With PBE, we obtain for BeZnS2 (space group P3m1) (-1.5% biaxial strain in the (0001) plane) a lattice constant a of 3.585 Å, a lattice constant c of 6.070 Å, a density of 3.404 g/cm³, a mean distance to the nearest neighbour of 2.165 Å, a shortest distance from Zn to its first shell of neighbours of 2.287 Å and a longest distance from Zn to its first shell of neighbours of 2.331 Å. Calculations on ordered Ba0.5Sr0.5ZnOS (space group Amm2) (-1.5% biaxial strain in the (001) plane) with PBEsol yield a lattice constant a of 5.863 Å, a lattice constant b of 3.794 Å, a lattice constant c of 12.72 Å, a density of 5.302 g/cm³, a mean distance to the nearest neighbour of 2.235 Å and a shortest distance from O to its first shell of neighbours of 1.964 Å. Calculations on Re2AuGa (space group P4/mmm) with PBEsol yield a lattice constant a of 3.009 Å, a lattice constant c of 6.577 Å, a density of 17.82 g/cm³ and a mean distance to the nearest neighbour of 2.643 Å. With PBEsol, we obtain for Mn2Cu3 (space group I4/mmm) a lattice constant a of 2.998 Å, a lattice constant c of 13.66 Å, a density of 8.128 g/cm³, a mean distance to the nearest neighbour of 2.511 Å, a shortest distance from Mn to its first shell of neighbours of 2.516 Å and a longest distance from Mn to its first shell of neighbours of 2.998 Å. With PBE, we obtain for an isolated sheet of hafnium disulfide a lattice constant a of 3.650 Å, a mean distance to the nearest neighbour of 2.556 Å and a height between the outermost atoms of 2.891 Å. With PBE+D3(BJ), we obtain for WMo2S6 (space group Cm) (-0.75% uniaxial strain along [010]) a lattice constant a of 15.08 Å, a lattice constant b of 3.131 Å, a lattice constant c of 7.039 Å, a density of 6.106 g/cm³, a mean distance to the nearest neighbour of 2.398 Å and a shortest distance from W to its first shell of neighbours of 2.400 Å. Calculations on Ba3SnTi2O9 (space group P4/mmm) (-0.8% uniaxial strain along [001]) with PBE yield a lattice constant a of 4.100 Å, a lattice constant c of 12.13 Å, a density of 6.273 g/cm³, a mean distance to the nearest neighbour of 2.182 Å, a shortest distance from Sn to its first shell of neighbours of 2.050 Å and a longest distance from Sn to its first shell of neighbours of 2.121 Å. Calculations on WTi3Si4 (space group Pmm2) with PBE yield a lattice constant a of 2.992 Å, a lattice constant b of 8.171 Å, a lattice constant c of 4.879 Å, a density of 6.122 g/cm³, a mean distance to the nearest neighbour of 2.629 Å and a shortest distance from Ti to its first shell of neighbours of 2.620 Å. Calculations on YFe4Al8 (space group I4/mmm) (-0.8% biaxial strain in the (001) plane) with PBEsol yield a lattice constant a of 8.547 Å, a lattice constant c of 4.988 Å, a density of 4.814 g/cm³, a mean distance to the nearest neighbour of 2.550 Å, a shortest distance from Al to its first shell of neighbours of 2.487 Å and a longest distance from Al to its first shell of neighbours of 3.160 Å. Measurements on unstrained YFe4Al8 (I4/mmm) find a = 8.756, c = 5.045 Å (single crystal, single-crystal X-ray diffraction). Calculations on demicheleite-(Br) (bismuth sulfobromide) with PBE+D3(BJ) yield a lattice constant a of 8.153 Å, a lattice constant b of 4.054 Å, a lattice constant c of 9.729 Å, a density of 6.628 g/cm³ and a mean distance to the nearest neighbour of 2.769 Å. In experiments on it, a = 8.02, b = 4.01, c = 9.7 Å (diffraction, on the paper's own axes) and the density is 6.83 g/cm³ (298 K, X-ray). With PBE, we obtain for Ga7P2As5 (space group R3m) a lattice constant a of 4.016 Å, a lattice constant c of 68.88 Å, a density of 4.787 g/cm³ and a mean distance to the nearest neighbour of 2.442 Å. Calculations on a sheet of Bi4S3Te3 with PBEsol yield a lattice constant a of 4.153 Å, a lattice constant b of 7.119 Å, a mean distance to the nearest neighbour of 2.840 Å, a height between the outermost atoms of 7.786 Å, a shortest distance from S to its first shell of neighbours of 2.692 Å and a longest distance from S to its first shell of neighbours of 3.176 Å. Calculations on CoZr3Ni2Si3 (space group P3m1) (-1% biaxial strain in the (0001) plane) with PBE yield a lattice constant a of 3.924 Å, a lattice constant c of 11.23 Å, a density of 5.922 g/cm³, a mean distance to the nearest neighbour of 2.461 Å, a shortest distance from Si to its first shell of neighbours of 2.397 Å and a longest distance from Si to its first shell of neighbours of 2.903 Å. Calculations on WVO4 (space group Cmmm) with PBE yield a lattice constant a of 6.645 Å, a lattice constant b of 6.853 Å, a lattice constant c of 2.862 Å, a density of 7.615 g/cm³ and a mean distance to the nearest neighbour of 1.966 Å. Calculations on Pr3CrCu2 (space group I4_1/amd) with PBE yield a lattice constant a of 9.343 Å and a lattice constant c of 13.03 Å. With LDA, we obtain for ordered InP0.5Sb0.5 (space group Cm) a lattice constant a of 6.192 Å, a lattice constant b of 5.526 Å, a lattice constant c of 6.189 Å, a density of 6.880 g/cm³, a mean distance to the nearest neighbour of 2.672 Å and a β of the conventional cell of 119.4 °. Calculations on TeI2 (space group P42/mnm) with r²SCAN+D3(BJ) yield a lattice constant a of 8.482 Å, a lattice constant c of 4.096 Å, a density of 4.299 g/cm³ and a mean distance to the nearest neighbour of 2.987 Å. With PBE, we obtain for TaVO5 (space group Pm) a lattice constant a of 3.838 Å, a lattice constant b of 3.678 Å, a lattice constant c of 6.582 Å, a density of 5.736 g/cm³, a mean distance to the nearest neighbour of 1.828 Å and a β of the conventional cell of 103.7 °. Calculations on disilicon dinitride oxide (space group Cmc2_1) (-1% biaxial strain in the (100) plane) with PBEsol yield a lattice constant a of 8.964 Å, a lattice constant b of 5.466 Å, a lattice constant c of 4.819 Å, a density of 2.818 g/cm³, a mean distance to the nearest neighbour of 1.668 Å and a shortest distance from Si to its first shell of neighbours of 1.634 Å. As measured, Si2N2O (Cmc21) has a = 8.843, b = 5.473, c = 4.835 Å (on the paper's own axes). As measured, unstrained Si2N2O (Cmc21) has a density of 2.8 g/cm³ (theoretical (fully dense) density). With PBE+D3(BJ), we obtain for Mo2ReS6 (space group Cm) (-3% biaxial strain in the (001) plane) a lattice constant a of 15.83 Å, a lattice constant b of 3.038 Å, a lattice constant c of 6.351 Å, a density of 6.450 g/cm³, a mean distance to the nearest neighbour of 2.386 Å and a shortest distance from Mo to its first shell of neighbours of 2.390 Å. Calculations on AgCuCl2 (space group R-3m) (at 4 GPa) with PBEsol yield a lattice constant a of 3.478 Å, a lattice constant c of 19.22 Å, a density of 5.997 g/cm³, a mean distance to the nearest neighbour of 2.510 Å, a shortest distance from Cu to its first shell of neighbours of 2.446 Å and a longest distance from Cu to its first shell of neighbours of 2.446 Å. With r2SCAN, we obtain for Sn8C5Ge3 (space group Pm) (at 10 GPa) a lattice constant a of 8.358 Å, a lattice constant b of 3.135 Å, a lattice constant c of 10.96 Å, a density of 7.301 g/cm³, a mean distance to the nearest neighbour of 2.083 Å and a mean distance from the Sn site to its first shell of neighbours of 2.149 Å. With PBE, we obtain for Au2PbSnO4 (space group P-3m1) (remark: doubtful) a lattice constant a of 3.614 Å, a lattice constant c of 12.51 Å and a mean distance to the nearest neighbour of 2.104 Å. Calculations on an isolated sheet of Mg2H2O3 with PBEsol yield a lattice constant a of 3.062 Å, a height between the outermost atoms of 6.443 Å, a shortest distance from O to its first shell of neighbours of 0.967 Å and a longest distance from O to its first shell of neighbours of 2.145 Å.